DFT results

When orthorhombic Nb$_4$Ni$_3$Ge$_7$ (niobium nickel germanide) (F222) is calculated with DFT (r2SCAN), the net magnetic moment is 0.0 μB per atom.
We ran DFT (r2SCAN) on tetragonal sodium metathioborate (I$\bar{4}$2d) and found that its formation energy is -0.8 eV per atom.
When orthorhombic tellurium dioxide (P2$_1$2$_1$2$_1$) is calculated with r²SCAN+rVV10, the net magnetic moment is 0.0 μB per atom.
We ran DFT (r2SCAN) on NaYP2S6 (P-1) and found that its density is 2.68 g/cm³, its energy above competing phases is -33 meV/atom and its cohesive energy is 4.06 eV/atom.
We ran DFT (r2SCAN) on a monoclinic Sc$_2$YGe$_6$SbTe$_{12}$(001) slab (C2/m) (remark: may be polar) and found that its surface energy is 0.3 J/m².
When monoclinic InGaF$_4$ (indium gallium fluoride) (Cc) is calculated with DFT (r2SCAN), the net magnetic moment is 0.0 μB per atom.
In experiments on SrTa2O6 (Pnma), the volume is 13.12 Å³/atom (diffraction). When SrTa2O6 (P-31m) is calculated with hybrid DFT (HSE06), the volume is 14 Å³ per atom.
When hexagonal CrHf$_{15}$Mg$_{15}$NaB$_{64}$ (P6/mmm) is calculated with DFT (r2SCAN) (remark: the magnetic order is undecided), the net magnetic moment is 0.0 μB per atom.